SbHF2 (P4/mmm) by SevenNet-0 (machine-learned potential) -> heat of formation -1.4 eV atom⁻¹
monoclinic MnFeNi intermetallic (#8), -1.5% uniaxial strain along [010] by GGA-PBE -> mean atomic volume 11 Å^3/atom
rhombohedral InB2P3 (#146) by GGA-PBE -> hole effective mass (harmonic mean over directions) 0.344 mₑ
rhombohedral InAlBi2 intermetallic (#160) by PBE+D3 -> bulk modulus K 39 GPa
hexagonal K6CO (#187) by PBE+D3 (remark: doubtful: it includes the strain energy of another functional's geometry) -> heat of formation 0.3 eV atom⁻¹
dhcp Pd by WC -> density of electronic states g(E) within roughly 0.2 eV on either side of the Fermi level 2.249 states/eV per atom, average Fermi velocity 2.257 10⁵ m/s
monoclinic Sn3PbGe4Si4 (#8), -1% uniaxial strain along [010] by GFN1-xTB (tight binding) -> mean atomic volume 26 Å^3/atom
rhombohedral InGaScAlO6 (#146), -1.5% uniaxial strain along [0001] by GGA-PBE -> mean atomic volume 11 Å^3/atom
trigonal CoCu intermetallic (#156), +1.5% biaxial strain in the (0001) plane, other dimensions held by GGA-PBE -> net magnetization 0.8 μB/atom
WC-type MoN by r²SCAN -> mean atomic volume 10 Å^3/atom; vs measured: MoN (P63mc): volume = 10.01 Å³/atom (diffraction)
tetragonal MnFeNi6 intermetallic (#123), at 5 GPa by GGA-PBEsol -> a 3.470 angstrom, lattice parameter c 13.92 angstrom, calculated density 9.171 g/cm3, ⟨d_NN⟩ 2.444 angstrom, minimum first-shell coordination distance d_min of Fe 2.433 angstrom, distance from Fe to its farthest first-shell neighbor 2.455 angstrom
orthorhombic HFeS2 (#63), at 3 GPa by GGA-PBE (remark: doubtful) -> density of electronic states g(E) within roughly 0.2 eV on either side of the Fermi level 0.792 states/eV per atom
trigonal NbWS2Se2 (#156), -0.8% biaxial strain in the (0001) plane by GFN1-xTB (tight binding) -> density of electronic states g(E) within roughly 0.2 eV on either side of the Fermi level 0.754 states/eV per atom, E_strained − E_unstrained 1.044 meV atom⁻¹, ⟨σ_∥⟩ (tension positive) -1.384 GPa
orthorhombic zirconium oxide (ZrO2) (#62) by GGA-PBEsol -> ε(0) 8; vs measured: ZrO2 (phase not stated): static permittivity = 24
AlInN2 (Pm), Pm order with 56% unlike pairs by SCAN (remark: doubtful: it includes the strain energy of another functional's geometry) -> total energy minus that of the Pm configuration in which 44% of pairs are unlike -10.10 meV atom⁻¹
half-Heusler TiCoAs by DFT-LDA -> calculated energy gap 1.4 eV
Heusler Co2MnGa (Fm-3m) by r²SCAN -> net magnetization 1.1 μB/atom; vs measured: saturation moment per atom = 1.012 μB (L21 full Heusler (Cu2MnAl type), magnetometry)
monoclinic tungsten chromium boride (WCrB8) (#12), +3.6% biaxial strain in the (001) plane by GGA-PBE -> density of electronic states g(E) within roughly 0.2 eV on either side of the Fermi level 0.137 states/eV per atom, E_strained − E_unstrained 37.70 meV atom⁻¹, ⟨σ_∥⟩ (tension positive) 19.73 GPa
Mg4CdO5 (I4/mmm) by GGA-PBEsol -> hole effective mass (harmonic mean over directions) 0.613 mₑ
orthorhombic barium tin titanium oxide (BaSnTi2O6) (#38) by GGA-PBEsol -> calculated minimum direct band gap 1.204 eV
rhombohedral Al2PSb (#166) by BLYP (remark: doubtful) -> average Fermi velocity 9.271 10⁵ m/s
monoclinic hafnium titanium niobium nitride (HfTi2Nb3N6) (#12) by r²SCAN (remark: doubtful: it includes the strain energy of another functional's geometry) -> heat of formation -1.5 eV atom⁻¹
cubic barium silver antimonide (Ba2AgSb) (#225), +3% biaxial strain in the (001) plane by GGA-PBEsol (remark: doubtful) -> E_strained − E_unstrained 12.59 meV atom⁻¹
rhombohedral MgSiN2 (#160), +1.5% biaxial strain in the (0001) plane by GGA-PBE -> ε_zz (z normal to the (0001) plane) -0.494 %